At the LDA level, TiZnO<sub>2</sub>Cl<sub>2</sub> (space group #25) (remark: doubtful: it includes the strain energy of another functional's geometry) shows a ΔH<sub>f</sub> of -2.20 eV per atom.
At the PBEsol level, yttrium pyrosilicate (Y<sub>2</sub>Si<sub>2</sub>O<sub>7</sub>) (space group #11) (+2% [100] uniaxial strain) shows a cell parameter a of 5.134 Å, a unit-cell parameter b of 7.971 Å, a c-axis length of 7.309 Å, a density ρ of 4.069 g/cm^3, an average nearest-neighbor distance of 1.731 Å and a shortest bond length from O to its first coordination sphere of 1.616 Å. Experiment gives Y2Si2O7 (P21/m) a = 5.036, b = 8.065, c = 7.327 Å (single crystal, single-crystal X-ray diffraction, on the paper's own axes). Experiment gives unstrained Y2Si2O7 (phase not stated) a density of 4.06 g/cm³.